Simulation summary

TPSS predicts that the (11-20) surface of CuPt-ordered Ga2PAs (space group R3m) (11.8 Å film) (remark: doubtful: it includes the strain energy of another functional's geometry) has a surface energy per unit area of 0.62 J m⁻².
DFT (PBEsol) predicts that the (110) surface of chalcopyrite CuAlS2 (space group I-42d) (5.7 Å film) has an ionization energy of 5.74 eV.
DFT (PBEsol) gives a neutral Mg vacancy (site 2 of 2) in MgZn2O3 (space group Cm) (36-atom cell) an avg. 1NN radial relaxation around the defect (+ outward, − inward) of 0.200 Å and a maximum host-atom displacement of 0.224 Å.
PBEsol+D3(BJ) predicts that monoclinic Mg<sub>3</sub>ZnO<sub>4</sub> (space group No. 12) has a calculated energy gap of 3.25 eV.
optB88-vdW predicts that D022 vanadium trialuminide has an electronic density of states near the Fermi level (within about 0.4 eV) of 0.256 states/eV per atom.
DFT (PBEsol) gives the (11-20) face of trigonal InGaPSb (space group No. 156) (t<sub>film</sub> = 4.2 Å) an EA of 3.91 eV.
rSCAN gives the (110) face of c-boron nitride (t<sub>film</sub> = 7.6 Å) (remark: doubtful: it includes the strain energy of another functional's geometry) a surface energy per unit area of 3.00 J m⁻².
DFT (PBEsol) gives baddeleyite (zirconia) a minimum interatomic distance of 2.045 Å.
PET-OMat-S (machine-learned potential) predicts that a neutral Al vacancy defect (VAl) in trigonal ScInAlN<sub>3</sub> (space group No. 156) (24-atom cell, chemical potentials of the pure elements) has a formation enthalpy of 6.91 eV.
DFT (PBEsol) predicts that the (010) face of orthorhombic VTiO<sub>4</sub> (space group No. 65) (t<sub>film</sub> = 9.8 Å) has a surface energy per unit area of 0.53 J m⁻².
DFT (r2SCAN) gives Al substituting for Si in YScSi2O7 (space group C2) (1 in 6) a calculated maximum gap around the Fermi energy of 4.731 eV and a calculated HOMO-LUMO energy gap ΔE<sub>HL</sub> of 0.527 eV.
DFT (PBEsol) gives germanium-IV an electronic density of states near the Fermi level (within about 0.4 eV) of 0.215 states/eV per atom.
DFT (r2SCAN) predicts that neutral antisite Mg on the Cd sublattice (MgCd) (site 3 of 4) in monoclinic MgCd<sub>4</sub>Se<sub>5</sub> (space group No. 8) (30-atom cell, chemical potentials of the pure elements) (remark: doubtful: it includes the strain energy of another functional's geometry) has a formation enthalpy of -1.38 eV.
DFT (r2SCAN) gives a neutral In vacancy defect (VIn) in cubic indium nitride (space group No. 216) (32 atoms per supercell) a net spin magnetisation per cell of 3.075 Bohr magnetons and a maximum local spin moment of 0.492 Bohr magnetons.
optB88-vdW gives a 2D sheet of rhombohedral ScSbSe<sub>2</sub>Te (space group No. 160) (1-layer slab) (remark: doubtful) an ionization energy of 6.49 eV.
DFT (PBE) predicts that Fe substituting for Ni (FeNi) in ullmannite nickel antimony sulfide (1 of 8 replaced) (remark: doubtful) has an electronic density of states near the Fermi level (within about 0.4 eV) of 0.494 states/eV per atom.
DFT (r2SCAN) gives a (001)-oriented film of iron diantimonide (~8 Å thick, outermost Fe replaced by Ni) (remark: doubtful) a vacuum work function of 4.57 eV.
EAM (force field) gives hcp copper (space group No. 194) an average volume per atom of 11.9 A^3/atom. As measured, Cu (Fm-3m) has a volume of 11.81 Å³/atom (diffraction).
WC gives the (100) surface of ZrCuSiP (space group P4/nmm) (5.3 Å film) a vacuum work function of 4.48 eV.
RPBE gives monoclinic LaYTaNbO<sub>8</sub> (space group No. 5) (remark: doubtful: it includes the strain energy of another functional's geometry) an E<sub>f</sub> of -3.00 eV/atom.
PET-OMAD-S (machine-learned potential) gives a neutral As vacancy defect (VAs) (next to 3 Ga and 1 In) in orthorhombic InGa<sub>3</sub>As<sub>4</sub> (space group No. 38) (32-atom cell, chemical potentials of the pure elements) a formation enthalpy of 2.28 eV.
DFT (PBEsol) predicts that the (11-20) face of trigonal Ga<sub>3</sub>AlN<sub>4</sub> (space group No. 156) (t<sub>film</sub> = 6.3 Å) has a mean nearest-neighbour (NN) spacing of 1.858 Å, a slab thickness between the outermost nuclei of 4.829 Å and a minimum interatomic distance of 1.791 Å.
DFT (r2SCAN) predicts that Zr substituting for Ti (ZrTi) in cubic Ba<sub>2</sub>TiRuO<sub>6</sub> (space group No. 225) (1 of 4 replaced) has a substitution energy of -0.78 eV.
DFT (PBEsol) predicts that the (11-20) surface of hexagonal WO3 (space group P6/mmm) (12.3 Å film) has a surface energy per unit area of 1.18 J m⁻².
MACE-MPA-0 (machine-learned potential) gives rhombohedral HfZr<sub>4</sub>CN<sub>4</sub> (space group No. 160) a G<sub>Hill</sub> of 148.4 GPa, a Hill Young's modulus E<sub>H</sub> of 373.4 GPa, a C11 of 448.4 GPa, a C12 of 154.1 GPa, a C13 of 171.6 GPa and a C33 of 424.3 GPa.
DFT (PBEsol) predicts that S substituting for P (SP) in trigonal B<sub>3</sub>N<sub>2</sub>P (space group No. 156) (1 of 4 replaced) has a substitution energy of 0.80 eV.
PBE+D3 predicts that a 2D sheet of 1T-tin disulfide (thickness of 2 layers) has an EA of 5.61 eV. When SnS2 (P-3m1) is measured, the electron affinity is 4.16 eV (single crystal, 300 K, slight surface contamination, possible band bending, XPS and IPES).
DFT (PBE) gives the (0001) face of D019 MgCd<sub>3</sub> (t<sub>film</sub> = 12.6 Å) a vacuum work function of 3.99 eV.
DFT (PBEsol) predicts that tetragonal strontium gallium tantalate (space group No. 87) has an E<sub>f</sub> of -2.89 eV/atom.
DFT (LDA) gives monoclinic Zn<sub>6</sub>S<sub>2</sub>Se<sub>3</sub>Te (space group No. 6) an electron effective mass m* of 0.09 mₑ.
DFT (PBE) predicts that a (001)-oriented film of yttrium antimonide (approximately 9 Å thick) has an a of 4.387 Å, a mean nearest-neighbour (NN) spacing of 3.050 Å and a distance between the outermost atomic planes of 6.399 Å.
vdW-DF-cx predicts that the (110) face of orthorhombic PtNiZn<sub>2</sub> (space group No. 47) (t<sub>film</sub> = 6.4 Å) (remark: doubtful: it includes the strain energy of another functional's geometry) has a surface energy per unit area of 2.12 J m⁻².